r2SCAN+SOC predicts that orthorhombic CsNa2Bi in Pmmn, orthorhombic (at 3 GPa) has a cell volume per atom of 30.2 Å^3/atom.
r²SCAN gives rhombohedral InGa3P3As in R3m, rhombohedral a cell volume per atom of 22.2 Å^3/atom.
PET-OMat-S (machine-learned potential) gives vacancy-ordered double perovskite Cs2TeBr6 a cell volume per atom of 40.8 Å^3/atom. When Cs2TeBr6 (Fm-3m) is measured, the volume is 35.85 Å³/atom (diffraction).
GGA-PBEsol predicts that orthorhombic Ti7Cr in Cmmm, orthorhombic has a cell volume per atom of 15.9 Å^3/atom.
GGA-PBEsol gives FeIr2Rh in I-4m2 (at 2 GPa) a cell volume per atom of 13.2 Å^3/atom.
r²SCAN gives tetragonal ordered BeS0.5Se0.5 in I-42d, tetragonal (+1.6% uniaxial strain along [100]) a cell volume per atom of 15.9 Å^3/atom.
r²SCAN predicts that CaY2SnO in P4/mmm has a cell volume per atom of 21.7 Å^3/atom.
mBEEF gives hexagonal MoN2 in P6_3/mmc, hexagonal (at 15 GPa) a cell volume per atom of 9.0 Å^3/atom.
r²SCAN predicts that ScSb2InO6 in R3 (remark: doubtful) has a cell volume per atom of 15.3 Å^3/atom.
BLYP gives cubic ScRhZn4 in F-43m, cubic (+2.4% uniaxial strain along [001]) a cell volume per atom of 15.4 Å^3/atom.
HSE gives orthorhombic SrZn2Al2 in Fmmm, orthorhombic a cell volume per atom of 20.9 Å^3/atom.
MACE-MPA-0 (machine-learned potential) gives In2MnHgF6 in Fm-3m a cell volume per atom of 17.9 Å^3/atom.
MACE-MPA-0 (machine-learned potential) gives SrNiSi3 in Fmm2 a cell volume per atom of 17.5 Å^3/atom.
DFT-LDA predicts that orthorhombic InVO4 (+1.5% biaxial strain in the (100) plane) has a cell volume per atom of 13.5 Å^3/atom. Experimentally, unstrained InVO4 (Cmcm) has a volume of 13.53 Å³/atom (diffraction).
SevenNet-0 (machine-learned potential) gives tetragonal TiPt8 in I4/mmm, tetragonal a cell volume per atom of 15.5 Å^3/atom. In the lab, TiPt8 (I4/mmm) shows a volume of 14.96 Å³/atom (diffraction).
GGA-PBEsol predicts that orthorhombic TaW in Cmm2, orthorhombic has a cell volume per atom of 16.5 Å^3/atom.
PET-MAD-S 1.6 (machine-learned potential) gives defect stannite ZnGa2Se4 a cell volume per atom of 24.1 Å^3/atom.
r2SCAN+rVV10 predicts that trigonal NiCo2Si2 in P3m1, trigonal has a cell volume per atom of 11.5 Å^3/atom.
r²SCAN gives tetragonal RuPdGe2 in P4/mmm, tetragonal a cell volume per atom of 14.6 Å^3/atom.
Stillinger-Weber (force field) predicts that orthorhombic Cd5SSe3Te in Imm2, orthorhombic has a cell volume per atom of 28.3 Å^3/atom.
HSE06+D3(BJ) predicts that monoclinic Sb2OSSe in C2/m, monoclinic has a cell volume per atom of 21.2 Å^3/atom.
DFT-LDA gives trigonal PbP in P-3m1, trigonal a cell volume per atom of 23.1 Å^3/atom.
GGA-PBEsol predicts that tetragonal RbKHgSe in I-4m2, tetragonal has a cell volume per atom of 32.0 Å^3/atom.
GGA-PBEsol predicts that orthorhombic Nb2Ag in Fmmm, orthorhombic has a cell volume per atom of 17.1 Å^3/atom.
HSE predicts that YV2Ge2 in I4/mmm has a cell volume per atom of 17.1 Å^3/atom.
r²SCAN predicts that Hf2RhPt3 in P4mm has a cell volume per atom of 16.9 Å^3/atom.
WC gives CaCu5-type SrPt5 a cell volume per atom of 18.5 Å^3/atom. In the lab, it shows a volume of 18.35 Å³/atom (diffraction).
GGA-PBEsol gives Mg2Hg3STe4 in R3m a cell volume per atom of 32.1 Å^3/atom.
MACE-MPA-0 (machine-learned potential) gives rhombohedral BaTiO3 in R-3, rhombohedral a cell volume per atom of 14.7 Å^3/atom. In experiments on BaTiO3 (R3m), the volume is 12.85 Å³/atom (diffraction).
GGA-PBEsol predicts that tetragonal MgBi2O6 in P4_2/mnm, tetragonal (+2% uniaxial strain along [001]) has a cell volume per atom of 12.9 Å^3/atom.
MACE-MPA-0 (machine-learned potential) predicts that tetragonal Zr4Cd in I4/mmm, tetragonal has a cell volume per atom of 22.8 Å^3/atom.
vdW-DF gives tetragonal ScIr2Ga2 in I4/mmm, tetragonal a cell volume per atom of 18.2 Å^3/atom.